formula	symmetry	system	theory	result	expt.
Y2ZnSi	P21/m	-	DFT-r2SCAN	formation energy -0.7 eV/atom	-
double perovskite Ca2MnReO6	P21/c	-	DFT-r2SCAN	V/N 12 A^3/atom	-
sodium niobium selenide NaNbSe2	P63/mmc	-	r²SCAN+rVV10	magnetic moment 0.0 Bohr magnetons per atom	-
silver zinc gallium sulfide AgZnGaS3	Cm	-	ensemble Monte Carlo (on r²SCAN's valleys corrected by HSE06)	relative decrease in electron velocity between the peak-velocity field and twice that field 20 %; electron peak velocity v_peak 1.87 10⁷ cm/s; field E at which electron vd reaches 90% of v_max 44 kV/cm; Monte Carlo electron mobility along the field 600 cm² V⁻¹ s⁻¹; electric field at peak electron drift velocity 59 kV/cm; average energy per electron in an electric field of 20 kV/cm 0.052 eV	-
Sc6GeSe5	C2/m	(10-1) surface	DFT-r2SCAN	surface energy σ 0.6 J/m2	-
YMoN3	C2/c	-	DFT-r2SCAN	V/N 15 A^3/atom	-
calcium molybdenum nitride CaMoN3	C2/m	-	Boltzmann equation in r²SCAN	Wigner coherence term as a fraction of the total lattice thermal conductivity at 300 K (r2SCAN, Boltzmann transport) 3.88 %; lattice thermal conductivity anisotropy κ_max/κ_min at 300 K (r2SCAN) 2.08; lowest directional κL at 300 K (r2SCAN) 4.74 W m⁻¹ K⁻¹; mean relative phonon linewidth at 300 K (r2SCAN) 1.9 %; orientation-averaged phonon thermal conductivity at 300 K from r²SCAN Boltzmann transport calculations 7.09 W m⁻¹ K⁻¹	-
intermetallic Pr3Cu4Sn4	Immm	-	DFT-r2SCAN	plasma energy ħω_p (r2SCAN) 2.96 eV; line resistivity at 8 nm linewidth and 300 K (square cross-section, r2SCAN) 36.5 μΩ cm; ρph(77 K) from Ziman's formula with r2SCAN 4.98 μΩ cm; Drude relaxation time at 300 K (r2SCAN) 21.6 fs; temperature coefficient of the phonon-limited resistivity at 300 K in r2SCAN 0.348 % per K; ρ_max/ρ_min over crystal directions 2.28	-
Be4Te3Se	P-43m	temperature: 300, bands: hse06, carriers: electrons, doping: 19	r²SCAN's bands fitted to HSE06's (with spin-orbit coupling)	HSE06+SOC band gap of the bands used 2.39 eV	-
beta-tantalum oxynitride	P21/c	-	r²SCAN+rVV10	V/N 11 A^3/atom	volume 10.76 Å³/atom (diffraction)
barium calcium oxide BaCa2O3	P-3m1	-	DFT-r2SCAN	bulk modulus B0 98 GPa	-
SrV2O5	Pmmn	-	derived from Berry phases for the Born charges (r²SCAN+U)	largest principal Born effective charge of V 4.04 e	-